DFT results

KWO2N (P4mm) | r2SCAN | high-frequency dielectric constant ε_∞: 4.37 | frequency of the lowest-lying optic mode at the zone centre: 142 cm-1 | max. Gamma-point phonon frequency (incl. LO/TO splitting): 1086 cm-1 | lowest polar phonon frequency: 142 cm-1 | birefringence Δn at zero frequency: 4.40
rubidium auride (Cmcm) | r2SCAN | average volume per atom: 36.0 Å³ per atom; vs experiment: RbAu (Pm-3m): volume 34.41 Å³/atom (293 K, diffraction)
bismuth tungstate (Fmm2) | r2SCAN+U | enthalpy of formation: -1.83 eV per atom; vs experiment: Bi2WO6 (Pca21): formation enthalpy -1441 kJ/mol (oxide-melt solution calorimetry)
Rb2SnBr2Cl2 (I4/mmm) | r2SCAN+rVV10 | crystallographic density D_x: 3.37 g/cc | formation energy ΔE_cp relative to the most competing phases: 54 meV per atom | crystal binding energy relative to isolated atoms: 3.18 eV per atom
L12 ScPt3 (Pm-3m) | r2SCAN | average volume per atom: 15.7 Å³ per atom; vs experiment: volume 15.45 Å³/atom (diffraction)
Na4Mg4Bi3Sb (Pmc2_1) | a learned potential, quasi-harmonic to first order, on a structure that the potential relaxed and DFT didn't | orientationally averaged coefficient of linear thermal expansion α at 300 K from a machine-learned interatomic potential: 21.1 ×10⁻⁶ K⁻¹ | mean Grüneisen constant at 300 K using a machine-learned force field: 1.34 | thermal pressure coefficient αK_T at 300 K (MLIP): 1.97 MPa/K | α_a(300 K) from a machine-learned interatomic potential: 20.3 ×10⁻⁶ K⁻¹ | linear thermal expansion coefficient along the b axis at 300 K from a machine-learned potential: 13.1 ×10⁻⁶ K⁻¹ | MLIP-predicted c-axis CTE at 300 K: 29.8 ×10⁻⁶ K⁻¹
MoS2 (P63/mmc) | HSE06+D3 | net magnetic moment μ: 0.00 μ_B/atom
rhombohedral perovskite cesium germanium bromide | r2SCAN+rVV10 (remark: without LO-TO splitting) | maximum zone-center phonon frequency (no LO-TO splitting): 160 cm-1; vs experiment: highest zone-centre phonon 160 cm⁻¹ (powder, unpolarised Raman)